Ag4(SeO4)I2 (Pna21): theory against experiment

### Volume
| source | value | notes |
|---|---|---|
| r2SCAN | 20.01 Å³/atom | calculated |
| expt. | 19.81 Å³/atom | diffraction |